{"formula": "hcp Co", "sg": "P63/mmc", "case": "+2.4% biaxial strain in the (0001) plane", "xc": "DFT-LDA", "remark": "doubtful", "average Fermi velocity [10⁵ m/s]": 3.270}
{"formula": "Al4NbMo", "sg": "P2, no. 3", "xc": "DFT (PBE)", "mass density [g/cm3]": 5.066, "mean nearest-neighbour (NN) spacing [Å]": 2.658, "unit-cell parameter a [Å]": 4.941, "b [Å]": 6.921, "c [Å]": 8.535, "angle β between the conventional lattice vectors a and c [deg]": 90.02}
{"formula": "Zr3NbC4", "sg": "Pm-3m", "xc": "PW91", "mean density of states in a window of roughly ±0.2 eV centred on E_F [states/eV per atom]": 0.228}
{"formula": "TaSiC2", "sg": "Pm, no. 6", "case": "uniaxially strained by -0.75% along [001]", "xc": "rev-vdW-DF2", "mean density of states in a window of roughly ±0.4 eV centred on E_F [states/eV per atom]": 0.340}
{"formula": "NbTi2MoN4", "sg": "P2/m, no. 10", "xc": "PET-MAD-S 1.6 (machine-learned potential)", "K_0 [GPa]": 281}
{"formula": "SnCd3S2Se2", "sg": "P3m1, no. 156", "xc": "DFT (PBE)", "remark": "without LO-TO splitting", "highest optical phonon frequency at Γ [1/cm]": 254}
{"formula": "ordered Ge0.375Si0.625", "sg": "Cmm2, no. 35", "case": "P = 4 GPa", "xc": "DFT (PBE)", "theoretical energy gap [eV]": 0.4}
{"formula": "OsPbAs2", "sg": "R3m, no. 160", "case": "P = 4 GPa", "xc": "LDA (VWN)", "mean density of states in a window of roughly ±0.2 eV centred on E_F [states/eV per atom]": 0.706, "average Fermi velocity [10⁵ m/s]": 4.378}
{"formula": "Ga4AlP2As3", "sg": "R3m", "case": "+1% biaxial strain in the (0001) plane", "xc": "DFT-LDA", "theoretical energy gap [eV]": 0.8}
{"formula": "wurtzite aluminium phosphide", "sg": "P63mc, no. 186", "case": "P = 0.5 GPa", "xc": "DFT (PBEsol)", "remark": "without LO-TO splitting", "highest optical phonon frequency at Γ [1/cm]": 436}
{"formula": "TiHfMgO5", "sg": "Amm2, no. 38", "case": "ε_biax = -3% in the (100) plane", "xc": "SevenNet-0 (machine-learned potential)", "average volume per atom [Å³ per atom]": 12}
{"formula": "Fe2AsCl", "case": "nanosheet", "xc": "DFT (PBEsol)", "mean density of states in a window of roughly ±0.2 eV centred on E_F [states/eV per atom]": 0.469, "spin polarisation in the vicinity of the Fermi level [%]": 38.69, "largest local magnetic moment (spin contribution) [μB]": 2.318}
{"formula": "rutile WO2", "sg": "P42/mnm", "xc": "revTPSS", "mean density of states in a window of roughly ±0.2 eV centred on E_F [states/eV per atom]": 0.290}
{"formula": "Co3Rh3MoTi", "sg": "P-4m2, no. 115", "xc": "MACE-MPA-0 (machine-learned potential)", "G_VRH [GPa]": 116.2, "Young's modulus (Voigt–Reuss–Hill average) [GPa]": 298.9, "single-crystal elastic constant C11 [GPa]": 351.6, "single-crystal elastic constant C12 [GPa]": 179.2, "single-crystal elastic constant C13 [GPa]": 174.7, "single-crystal elastic constant C33 [GPa]": 338.9}
{"formula": "Bi2Sb2Se3Te3", "sg": "R3m", "case": "-2% uniaxial strain along [1-100]", "xc": "PBE+D3", "remark": "doubtful: the gap is so narrow that the bands may be inverted", "orientationally averaged effective hole mass (harmonic average) [m_e]": 0.202}
{"formula": "ordered Cd0.5Zn0.5Se", "sg": "P63mc, no. 186", "case": "ε_biax = +3% in the (0001) plane", "xc": "DFT (PBEsol)", "orientationally averaged effective hole mass (harmonic average) [m_e]": 0.213, "elastic strain energy [meV per atom]": 12.46, "mean in-plane stress (negative in compression) [GPa]": 2.695}
{"formula": "CuGaS2 (copper gallium disulfide)", "sg": "R-3m, no. 166", "case": "ε_biax = -3% in the (0001) plane", "xc": "DFT (PBEsol)", "theoretical energy gap [eV]": 0.0, "measured": "unstrained CuGaS2 (chalcopyrite, I-42d): band gap 2.4 eV (direct)"}
{"formula": "anduoite (ruthenium diarsenide)", "case": "P = 8 GPa", "xc": "DFT (PBE)", "average volume per atom [Å³ per atom]": 16, "measured": "RuAs2 (Pnnm) at ambient pressure: volume 16.61 Å³/atom (diffraction)"}
{"formula": "CoSbS", "sg": "P213", "xc": "DFT (PBEsol)", "orientationally averaged effective hole mass (harmonic average) [m_e]": 0.481}
{"formula": "TaTe2 (tantalum ditelluride)", "sg": "Pa-3, no. 205", "xc": "DFT (PBEsol)", "mass density [g/cm3]": 9.313, "mean nearest-neighbour (NN) spacing [Å]": 2.784, "unit-cell parameter a [Å]": 6.776, "mean distance between the tantalum site and the 6 closest atoms [Å]": 2.784, "measured": "TaTe2 (monoclinic, C2/m): density 9.4 g/cm³ (298 K)"}
{"formula": "SnPtS4", "case": "sheet, +1% biaxial strain in its plane", "xc": "DFT (PBEsol)", "theoretical energy gap [eV]": 1.2}
{"formula": "cubic PbTiO3", "sg": "Pm-3m", "xc": "DFT (PBEsol)", "E_f [eV/atom]": -2.4, "measured": "PbTiO3 (distorted CaTiO3 type, P4mm): formation enthalpy -286.5 kcal/mol (298 K)"}
{"formula": "CaWO4", "sg": "I41/a", "xc": "HSE06@PBE", "theoretical lowest direct bandgap [eV]": 5.955}
{"formula": "NiCo2Fe", "sg": "P4/mmm, no. 123", "xc": "RPBE", "theoretical energy gap [eV]": 0.0}
{"formula": "CaRb2H4", "sg": "I4/mmm, no. 139", "case": "ε_biax = -3% in the (110) plane", "xc": "rVV10", "average volume per atom [Å³ per atom]": 20, "measured": "unstrained CaRb2H4 (I4/mmm): volume 21.57 Å³/atom (diffraction)"}
{"formula": "FePtNi6", "sg": "P4/mmm", "xc": "PET-OMat-S (machine-learned potential)", "K_0 [GPa]": 193}
{"formula": "ordered Mg0.75Zn0.25S", "sg": "Pm-3m, no. 221", "case": "ε_biax = -2.25% in the (001) plane", "xc": "RPBE", "average volume per atom [Å³ per atom]": 18}
{"formula": "Zn3Sb2 (trizinc diantimonide)", "sg": "Pn-3m, no. 224", "case": "P = 4 GPa", "xc": "DFT (PBE)", "mean density of states in a window of roughly ±0.2 eV centred on E_F [states/eV per atom]": 0.201}
{"formula": "BiLi5O", "sg": "F-43m, no. 216", "xc": "PBE0@PBE", "theoretical energy gap [eV]": 1.3}
{"formula": "Al3Sc2YN6", "sg": "C2/m, no. 12", "xc": "DFT (PBE)", "orientationally averaged effective hole mass (harmonic average) [m_e]": 0.296}
{"formula": "In5AlP6", "sg": "Cm, no. 8", "case": "lattice parameters set to AlGa5P6 values", "xc": "HSE06@PBE", "theoretical energy gap [eV]": 2.0}
{"formula": "defect chalcopyrite mercury thiogallate", "case": "uniaxially strained by +2% along [001]", "xc": "DFT (PBE)", "average volume per atom [Å³ per atom]": 24, "measured": "unstrained HgGa2S4 (I-4): volume 22.21 Å³/atom (diffraction)"}